First-principles data

Within DFT (PBEsol), RhCo in No. 187 (ε<sub>biax</sub> = -1.2% in the (10-10) plane) is found to have a net magnetic moment of 1.1 μB/atom.
Within DFT (PBE), ordered Hf<sub>0.5</sub>Zr<sub>0.5</sub>N in No. 187 (uniaxial strain ∥ [1-100]: -0.5%) is found to have a lattice constant a of 3.163 Å, a lattice constant c of 5.476 Å, a density of 10.39 g/cm³, a mean distance to the nearest neighbour of 2.273 Å, a shortest distance from N to its first shell of neighbours of 2.267 Å and a longest distance from N to its first shell of neighbours of 2.299 Å.
Within PET-OMat-S (machine-learned potential), Sr<sub>2</sub>NiTeO<sub>6</sub> in No. 87 (remark: not the ground state) is found to have a volume of 13 Å³/atom. When Sr2NiTeO6 (C2/m) is measured, the volume is 12.34 Å³/atom (diffraction).
Within r2SCAN meta-GGA, C<sub>3</sub>Sn in No. 115 is found to have a formation energy of 1.5 eV/atom.
Within r2SCAN+D3(BJ), delta-GaSe in P63mc (+0.5% uniaxial strain along [11-20]) is found to have a volume of 25 Å³/atom. Measurements on unstrained GaSe (P63mc) find a volume of 24.41 Å³/atom (diffraction).
Sr<sub>2</sub>YInTe<sub>5</sub> in No. 36 was studied in r2SCAN meta-GGA, where its mean electron effective mass equals 0.25 m_e.
Li<sub>2</sub>AuAs in No. 225 was studied in SevenNet-0 (machine-learned potential), where its volume equals 16 Å³/atom.
titanium phosphide in No. 187 was studied in LDA (VWN), where its net magnetic moment equals 0.2 μB/atom.
Within MACE-MPA-0 (machine-learned potential), Mg<sub>2</sub>ZrTiO<sub>6</sub> in No. 123 (remark: without LO-TO splitting) is found to have a highest zone-center phonon frequency of 828 cm-1.
Pb<sub>2</sub>HfZrO<sub>6</sub> in No. 123 was studied in SevenNet-l3i5 (machine-learned potential), where its lowest optical phonon at the zone centre (negative if imaginary) equals -124.5 cm⁻¹.
ordered GaTe<sub>0.5</sub>S<sub>0.5</sub> in No. 166 was studied in PET-OMat-S (machine-learned potential) (remark: without LO-TO splitting), where its highest zone-center phonon frequency equals 141 cm-1.
NaV<sub>4</sub>Cr<sub>3</sub>O<sub>12</sub> in No. 1 was studied in PBE+U, where its lattice constant a equals 6.380 Å, its lattice constant b equals 6.467 Å and its lattice constant c equals 6.532 Å.
Within DFT (PBE), ScTiInC in No. 187 (remark: doubtful: it includes the strain energy of another functional's geometry) is found to have a formation energy of -0.6 eV/atom.
Li4CoAuIn2 in R3m was studied in DFT (PBEsol), where its density equals 6.907 g/cm³, its mean distance to the nearest neighbour equals 2.641 Å, its lattice constant a equals 4.426 Å, its lattice constant c equals 21.82 Å and its mean distance from the Au site to its 14 nearest neighbours equals 2.918 Å.
Within PBE0, MgS<sub>2</sub> in No. 166 (starting from the C2/m structure) is found to have a calculated band gap of 2.8 eV.
LuGaPAs in No. 25 (ε<sub>biax</sub> = +0.8% in the (010) plane) was studied in PET-OMat-S (machine-learned potential), where its lowest optical phonon at the zone centre (negative if imaginary) equals 57.99 cm⁻¹.
wurtzite manganese(II) oxide (spin-polarized, FM) was studied in DFT (PBEsol), where its volume equals 13 Å³/atom. Measurements on MnO (P63mc) find a volume of 13.26 Å³/atom (diffraction).
Within DFT (PBE), In4BP5 in Cm is found to have a calculated smallest direct gap of 0.539 eV.
Within vdW-DF, Ir<sub>5</sub>Sn<sub>7</sub> in No. 107 (remark: doubtful) is found to have a density of states within about 0.4 eV of the Fermi level of 0.411 states/eV per atom.
Li<sub>2</sub>NbBiO<sub>6</sub> in No. 146 (R3-type order, 50% pairs of dissimilar atoms) was studied in DFT (PBEsol), where its energy relative to the R3 order with 70% unlike pairs equals 88.42 meV/atom.
gupeiite (triiron silicide) (pressurized to 10 GPa) was studied in r2SCAN meta-GGA, where its net magnetic moment equals 1.6 μB/atom. Measurements on Fe3Si (D0_3, Fm-3m) at ambient pressure find a saturation moment per atom of 1.15 μB (polycrystal, 300 K, MPMS magnetometry).
Na<sub>4</sub>FeO<sub>3</sub> in No. 9 (uniaxial strain ∥ [001]: +2%) was studied in LDA+U, where its largest spin moment on one atom equals 3.681 μB.
A two-dimensional crystal of InSbSeTe<sub>2</sub> (at the lattice parameters of BiSbSeTe<sub>2</sub>) was studied in DFT (PBE), where its mean distance to the nearest neighbour equals 2.960 Å, its height between the outermost atoms equals 6.741 Å and its mean distance from the In site to its 6 nearest neighbours equals 2.964 Å.
Mn3Ni3Ge2 in R-3m was studied in SevenNet-l3i5 (machine-learned potential) (remark: without LO-TO splitting), where its highest zone-center phonon frequency equals 275 cm-1.
Within r2SCAN meta-GGA, SiGe5N8 in Pm (-3% biaxial strain in the (001) plane) (remark: doubtful) is found to have a hole mass (harmonic mean over directions) of 2.958 m_e.
Within SevenNet-l3i5 (machine-learned potential), ScTaGa<sub>2</sub>As<sub>2</sub> in No. 22 is found to have a volume of 18 Å³/atom.
ZrTa<sub>4</sub>C<sub>5</sub> in No. 166 (pressurized to 5 GPa) was studied in DFT (PBE), where its change in volume equals -1.587 %.
W<sub>2</sub>MoReS<sub>8</sub> in No. 25 (uniaxial strain ∥ [100]: +1.5%) was studied in PBE+D3(BJ), where its density of states within about 0.4 eV of the Fermi level equals 0.243 states/eV per atom, its energy relative to the unstrained cell equals 2.216 meV/atom and its uniaxial stress, positive in tension equals 2.563 GPa.
Zn5HgS6 in P3m1 (on the lattice of Cd5HgS6) was studied in DFT-LDA, where its hole mass (harmonic mean over directions) equals 0.282 m_e.
BiSb3Te6 in Cm (+1% biaxial strain in the (100) plane) was studied in PBE+D3(BJ), where its calculated band gap equals 0.0 eV. Experiment gives unstrained BiSb3Te6 (alloy, R-3m) a band gap of 0.17 eV (FTIR absorption edge).
Within rev-vdW-DF2, Fe2PAsSe6 in Cm is found to have a density of 5.578 g/cm³, a mean distance to the nearest neighbour of 2.325 Å, a lattice constant a of 6.238 Å, a lattice constant b of 10.81 Å, a lattice constant c of 6.473 Å and a β of the conventional cell of 109.5 °.
Within DFT (PBE), lithium chloride in No. 186 (ε<sub>biax</sub> = -2.4% in the (0001) plane) is found to have a static dielectric constant of 5. As measured, unstrained LiCl (Fm-3m) has a static permittivity of 12 (table mostly at 300 K).